DFT results

BiSbSe3, sheet / r2SCAN / calculated electronic band gap 1.0 eV
MoSSe, sheet, 2L, θ = 180°, S-over-hollow registry / PBE+D3(BJ) / calculated electronic band gap 0.9 eV
ordered PbCdSeTe0.5S0.5 in Pc, 2/2 superlattice / LDA (remark: doubtful: the gap is so narrow that the bands may be crossed or inverted) / calculated electronic band gap 0.1 eV
H2LaO4Y in P-1, 2/2 superlattice / PBE / calculated electronic band gap 4.0 eV
SSeSn, sheet / PBE0@PBE / calculated electronic band gap 2.4 eV
GeMoSi in Cmmm / PBEsol+SOC / calculated electronic band gap 0.0 eV
Cd2S2TeZn in Imm2 / HSE06@PBE / calculated electronic band gap 1.2 eV
C2MoSi in P6_3mc / PBE / calculated electronic band gap 0.0 eV
As2OSr4 in I4/mmm / HSE06@PBE / calculated electronic band gap 2.0 eV
MoSeTe, sheet, parallel-stacked bilayer, Te on top of Se / HSE06 / calculated electronic band gap 1.2 eV
ordered Sn0.25Si0.5Ge0.25O2 in P-4m2, 1/1 superlattice / PBEsol / calculated electronic band gap 3.4 eV
stannic sulfide, sheet, bilayer, 180° twist, S above subsurface S / r2SCAN+D3(BJ) / calculated electronic band gap 1.9 eV
PtSSe, sheet / LDA / calculated electronic band gap 1.4 eV
AsGa4N2P in Pm / PBEsol / calculated electronic band gap 0.0 eV
SSeV, sheet, parallel-stacked bilayer, Se on top of S / PBE+D3(BJ) / calculated electronic band gap 0.0 eV
tetragonal tungstia in P4/nmm / GW (G₀W₀@PBE) / calculated electronic band gap 1.1 eV [experiment: WO3 (P21/c): band gap 2.8 eV (approximate)]
PbCl2 in Fm-3m / GW (G₀W₀@PBE) / calculated electronic band gap 4.8 eV [experiment: PbCl2 (Pnma): band gap 4.86 eV (probably a direct gap, at an unstated temperature, from optical spectra, on microcrystals embedded in NaCl)]
CoNiSi4 in R-3m / MS2 / calculated electronic band gap 0.0 eV
Ag3Li in P6_3/mmc / r2SCAN / calculated electronic band gap 0.0 eV
metallic silver / r2SCAN / calculated electronic band gap 0.0 eV [experiment: band gap 0 eV (a metal, no gap)]
ordered Al0.5Ga0.5As in P3m1, 3/3 superlattice / PW91 / calculated electronic band gap 0.7 eV
BiSbTe3, sheet / HSE06 / calculated electronic band gap 1.2 eV